crystal  space group  system  observed  method  remark  result
V8Ru  I4/mmm  (110) surface, 6.3 Å film  -  DFT-HSE06  doubtful  N(E) within ~0.2 eV of EF 0.831 states/eV per atom
VFe5Pd2  I4/mmm, no. 139  -  -  DFT-PBEsol  doubtful  N(E) within ~0.4 eV of EF 0.891 states/eV per atom; spin polarization near the Fermi level -46.15 %; largest local spin magnetic moment μ_spin 2.331 μ_B
CdHg3SeTe3  R3m, no. 160  Br_Se, 1 in 4  -  DFT-r2SCAN  -  calculated electronic gap between occupied and empty levels 0.000 eV
Th2Pd2In(100) surface  P4/mbm, no. 127  3.9 Å film  -  DFT-PBEsol  -  calculated band gap 0.00 eV
Cu5In  P-62m  (10-10) surface, 7.9 Å film  -  DFT-r2SCAN  -  average nearest-neighbor distance ⟨dNN⟩ 2.486 angstrom; film thickness measured between the outermost atomic centers 6.368 angstrom; closest atom–atom distance 2.406 angstrom
PdAgSn4  P4/mmm, no. 123  -  -  HSEsol  doubtful  N(E) within ~0.4 eV of EF 0.412 states/eV per atom
Y2Sc4InN7  C2/m  neutral Y vacancy, 42-atom cell, from the pure elements  -  DFT-PBEsol  -  formation energy 8.87 eV
Li2CaBr4(010) surface  C2/m, no. 12  8.5 Å film  -  DFT-PBEsol  -  CBM depth below vacuum 2.39 eV
MoIr3Al2(110) surface  P4/mmm, no. 123  12.2 Å film  -  DFT-PBEsol  -  workfunction 4.88 eV
InSbSeTe2  R-3m, no. 166  -  -  GW (G₀W₀@r²SCAN)  -  calculated band gap 0.60 eV
Ag6Al  R-3  -  -  DFT (LDA)  doubtful: it includes the strain energy of another functional's geometry  enthalpy of formation -0.04 eV per atom
Co3Zn(10-10) surface  R-3m, no. 166  5.1 Å film  -  DFT-PBEsol  -  surface formation energy 2.33 J m-2
LaAuZnAs2  P3m1, no. 156  -  -  TASK  -  N(E) within ~0.4 eV of EF 0.046 states/eV per atom
ZrTi2Fe2Cu  I4mm, no. 107  -  -  N12  -  589 nm reflectivity 55.17 %; refractive index at 589 nm 3.622; extinction coefficient κ (λ = 589 nm) 3.310; refractive index at 193 nm 0.864; extinction coefficient κ (λ = 193 nm) 2.379
MnCoFe4Pt2Pd2Ni2  Pm, no. 6  -  -  DFT-PBEsol  -  N(E) within ~0.4 eV of EF 1.083 states/eV per atom; spin polarization near the Fermi level -34.51 %; largest local spin magnetic moment μ_spin 2.898 μ_B; enthalpy of mixing ΔH_mix from the Pm end members MnCoFe6Pd2Ni2 and MnCoPt6Pd2Ni2 14.42 meV atom⁻¹
InGa3As2Sb2  P-4m2, no. 115  -  -  DFT-PBEsol  -  V/N 27.0 A^3/atom
K2NiF4-type Cs2AgF4(001) surface  I4/mmm, no. 139  14.4 Å film  -  r²SCAN+SOC  -  workfunction 4.30 eV
ordered SnS1.5Te0.5  Pm, no. 6  Bi_Sn (site 2 of 4), 1 in 8  -  rev-vdW-DF2  doubtful: it includes the strain energy of another functional's geometry  substitutional energy 0.76 eV
Y2Pt3PdGe4  C222, no. 21  Cu_Pt (4-fold site), 1 in 9  -  DFT-r2SCAN  -  lattice parameter a 5.984 angstrom; unit-cell parameter b 6.003 angstrom; c 10.18 angstrom; ⟨d⟩ from the doped site to its 4 NNs 2.462 angstrom; change in cell volume per atom -0.619 %
CaMg5Se6  C2/m, no. 12  neutral V_Mg (site 3 of 3), 36-atom cell, from the pure elements  -  DFT-PBEsol  -  formation energy 4.52 eV
Ti3Nb3GeSi2  P-62m, no. 189  -  -  DFT-r2SCAN  -  bulk elastic modulus 174 GPa
scheelite-type ScVO4  -  Pd_V, 1 in 4  undoped ScVO4 (I41/amd): optical gap = 3.49 eV (77 K, lowest band of the luminescence excitation spectrum)  PBEsol+U  -  calculated largest gap near EF 1.226 eV; calculated electronic gap between occupied and empty levels 0.000 eV
Sc8C2O(110) surface  C2/m, no. 12  11.2 Å film  -  DFT-r2SCAN  -  workfunction 3.03 eV
ZnSnBi2  I-42d, no. 122  -  -  DFT-HSE06  -  N(E) within ~0.4 eV of EF 0.067 states/eV per atom
PbSn2SSe2  I4/mmm, no. 139  -  -  DFT-r2SCAN  -  calculated band gap 0.00 eV
In3P2As  P1, no. 1  Si_P (site 1 of 3), 1 in 12  -  DFT-r2SCAN  -  calculated largest gap near EF 0.634 eV; calculated electronic gap between occupied and empty levels 0.000 eV
tetragonal rutile VO2(101) surface  -  7.2 Å film  -  DFT-r2SCAN  -  surface formation energy 1.05 J m-2
AgSnSb  P3m1, no. 156  -  -  rVV10  -  V/N 26.8 A^3/atom
LaPt2Zn4  P42/mnm, no. 136  -  -  DFT-PBEsol  -  N(E) within ~0.4 eV of EF 0.378 states/eV per atom
WMo3Se2Te6  Cm, no. 8  neutral Mo_Te (site 5 of 6), 24-atom cell, from the pure elements  -  rVV10  -  formation energy 3.82 eV
ordered InTe0.5S2.5  P1, no. 1  -  -  DFT-PBEsol  -  G_VRH 9.88 GPa; isotropic Young's modulus in the Voigt–Reuss–Hill (VRH) scheme 25.31 GPa; isotropic Poisson ratio (VRH) 0.281; vL (polycrystal) 2.886 km/s; polycrystalline transverse sound velocity 1.594 km/s; Debye temperature ΘD from the average sound velocity 174.9 K
MgLaPd2  R-3m, no. 166  -  -  DFT-r2SCAN  -  V/N 21.8 A^3/atom